crystal & space group & case & functional & remark & result & measured \\
\hline
NaGaAs & C2/m & (001) plane strained biaxially by -2% & DFT (r2SCAN) & - & wavenumber of the lowest-lying optical phonon at the Brillouin zone centre (negative if imaginary) 81.76 cm-1 & - \\
Sc$_{4}$CS$_{2}$ & Cmmm & - & DFT (r2SCAN) & - & resistivity ρ at 300 K 28 micro-ohm cm & - \\
ordered Hg$_{0.25}$Zn$_{0.75}$Se$_{0.5}$Te$_{0.5}$ & R3m & - & CAM-B3LYP+SOC & - & calculated minimum direct energy gap 2.415 eV & - \\
Ir$_{3}$Rh & Pm-3m & - & DFT (r2SCAN) & - & density of electronic states g(E) within roughly 0.2 eV on either side of the Fermi level 0.982 states/eV per atom; mean Fermi velocity ⟨v$_{F}$⟩ 6.282 10⁵ m/s & - \\
AlGa2PAs2 & I-4m2 & +3% uniaxial strain along [100] & DFT (r2SCAN) & - & total energy per atom referenced to zero strain 7.567 meV/atom; applied uniaxial stress (σ > 0 for tension) 3.607 GPa & - \\
NiAs-type MgSe & - & - & r2SCAN+D4 & - & average ε$_{∞}$ 5.816; direction-averaged n(0) 2.412; optical birefringence (extraordinary minus ordinary) -0.003 & MgSe (phase not stated): refractive index = 2.44 (at 589 nm); MgSe (rock salt, Fm-3m): electronic permittivity = 5.9 \\
AgZnPO$_{4}$ & I-4 & (001) plane strained biaxially by +1.6% & DFT (r2SCAN) & - & strain perpendicular to the (001) plane -2.704 % & - \\
Y$_{2}$GeO$_{5}$ & Cmc2$_{1}$ & - & SevenNet-l3i5 (machine-learned potential) & - & cell volume per atom 14 Å³/atom & Y2GeO5 (C2/c): volume = 14.09 Å³/atom (300 K, diffraction) \\
MgPt6Ga & P4/mmm & - & OFR2 & - & cell volume per atom 15 Å³/atom & - \\
NbPt$_{2}$ & Immm & - & HSEsol & - & density of electronic states g(E) within roughly 0.2 eV on either side of the Fermi level 0.397 states/eV per atom; mean Fermi velocity ⟨v$_{F}$⟩ 8.222 10⁵ m/s & - \\
ZrNb2ReS8 & P3m1 & - & r2SCAN+D3(BJ) & doubtful & wavenumber of the lowest-lying optical phonon at the Brillouin zone centre (negative if imaginary) 16.82 cm-1 & - \\
SiO$_{2}$ & C222$_{1}$ & at p = 6 GPa & DFT (r2SCAN) & without LO-TO splitting & highest-frequency Γ mode without LO–TO splitting 1286 cm-1 & SiO2 (rutile (stishovite), P42/mnm) at ambient pressure: highest zone-centre phonon = 967 cm⁻¹ (Raman scattering) \\